formula & space group & theory & Debye characteristic temperature from elastic data [K] & experimental value \\
\hline
CsNaGe$_2$H$_6$ & Pm & PBEsol & 166.8 & - \\
KRhSe$_2$ & P-3m1 & PBEsol & 277.9 & - \\
Cu$_2$CdI$_4$ & I-42m & GFN1-xTB (tight binding) & 147.6 & - \\
In5GaN6 & P2/m & PBEsol & 473.0 & - \\
HfTiSn2C4 & P3m1 & HSE06 & 412.1 & - \\
ZrPtO$_4$ & I4$_1$md & HSEsol & 481.8 & - \\
HgCdSSe & Pmm2 & r2SCAN & 169.0 & - \\
SrPtBi$_2$ & Cmmm & HSE06 & 146.9 & SrPtBi2 (orthorhombic LuNiSn2-type, Pnma): Debye temperature 173 K (ceramic, calorimetric, low-temperature heat capacity) \\
FeNi$_2$Te$_4$ & C2/m & PBEsol & 290.7 & - \\
MnHgSeTe & Cm & r2SCAN & 155.1 & - \\
Ti$_3$Ir & Cmcm & PBEsol & 390.4 & Ti3Ir (A15, Pm-3n): Debye temperature 238 K \\
BeLi$_2$SiTe$_4$ & I-4 & PBEsol & 198.5 & - \\
Ti$_2$InZn & P4/mmm & PBEsol & 368.2 & - \\
HgCd$_2$S$_2$Se & I-4m2 & r2SCAN & 182.9 & - \\
Zr$_2$RhAu & P4/mmm & PBEsol & 217.5 & - \\
HfNbCSi & Pmn21 & PBEsol & 409.5 & - \\